Computed values

A (100) slab of InBi (indium monobismuthide) in P4/nmm (slab thickness = 12.2 Å) was studied in PBEsol, where its mean nearest-neighbor separation equals 3.094 angstrom, its distance between the top and bottom atomic planes of the slab equals 9.633 angstrom and its minimum distance between any two atoms equals 3.050 angstrom.

MgZn3O4 in Pm was studied in MACE-MPA-0+D3(BJ) (machine-learned potential), where its volume per atom equals 12.1 Å3/atom.

Within PBE, body-centered cubic molybdenum is found to have a lattice parameter along the a axis of 3.158 angstrom. Measurements on it find a = 3.148 Å (bcc, 338 K, high purity).

Ta4C3 in R3m was studied in PBE, where its electronic density of states near the Fermi level (within about 0.4 eV) equals 0.302 states/eV per atom.

the ZrTi$_2$N$_3$ (110) surface in I4/mmm (slab thickness = 8.7 Å) was studied in PBE, where its electronic density of states near the Fermi level (within about 0.2 eV) equals 0.492 states/eV per atom.

Within PBE, the ordered In$_{0.5}$Ga$_{0.5}$P$_{0.5}$Sb$_{0.5}$ (11$\bar{2}$0) surface in R3m (slab thickness = 8.6 Å) is found to have a mean nearest-neighbor separation of 2.533 angstrom, a distance between the top and bottom atomic planes of the slab of 7.738 angstrom and a minimum distance between any two atoms of 2.398 angstrom.

Within PBE, TiNbGe$_2$Si$_2$ in C2 is found to have an electronic density of states near the Fermi level (within about 0.4 eV) of 0.324 states/eV per atom.

Zr$_\text{Ta}$ in TaNbO$_5$ in Pm (sublattice concentration 1/4) was studied in PBEsol, where its lattice parameter along the a axis equals 3.862 angstrom, its lattice constant b equals 3.868 angstrom, its c equals 6.867 angstrom, its average bond length at the dopant site (6 nearest neighbors) equals 2.078 angstrom and its volume change per atom equals 1.420 %.

Within HSE06@PBE, a neutral Se vacancy (site 3 of 3) in Mo2Se3Te in P3m1 (24-atom cell) is found to have a theoretical max. energy gap near E$_F$ of 0.574 eV and a theoretical HOMO-LUMO gap of 0.574 eV. When Mo2Se3Te (alloy, P63/mmc) is measured, the optical gap is 1.42 eV (1 layer, photoluminescence peak).

Within HSE03, a sheet of Bi2InSbTe6 is found to have a theoretical max. energy gap near E$_F$ of 0.885 eV and a theoretical HOMO-LUMO gap of 0.885 eV.

the ordered CdS$_{0.5}$Se$_{0.5}$ (100) surface in P4/nmm (slab thickness = 4.0 Å) was studied in PBEsol, where its γ$_{surf}$ equals 0.45 J/m^2.

Within MACE-MPA-0 (machine-learned potential), neutral Sn$_\text{i}$ in Ag$_9$Ga$_2$Sn in P$\bar{3}$ (relative to the pure elements, supercell of 36 atoms) (remark: doubtful: the cell, or its vacuum, may be too small for this result) is found to have a formation enthalpy of 1.50 eV.

Within MACE-MPA-0 (machine-learned potential), neutral Zr$_\text{i}$ in ordered Hf$_{0.75}$Zr$_{0.25}$O$_2$ in P$\bar{4}$m2 (relative to the pure elements, supercell of 48 atoms) is found to have a formation enthalpy of 2.63 eV.

Within r²SCAN+D3(BJ), neutral S$_\text{Cu}$ in Cu$_2$SO$_4$ (cuprous sulfate) in Fddd (periodic cell with 28 atoms) is found to have a net spin magnetisation per cell of 1 μB and a maximum site-projected spin moment of 0.394 μB.

1T-platinum(IV) selenide in P$\bar{3}$m1 was studied in PBE+D3(BJ), where its theoretical bandgap equals 0.00 eV. In the lab, PtSe2 (1T, P-3m1) shows a band gap of 0.62 eV (film, bilayer, scanning tunneling spectroscopy).

Within HSE06@PBE, the monoclinic zirconium oxide (010) surface in P2$_1$/c (slab thickness = 10.5 Å) is found to have a theoretical min. direct gap of 3.515 eV. In experiments on bulk ZrO2 (monoclinic, P21/c), the smallest direct gap is 5.3 eV (electron energy loss spectroscopy).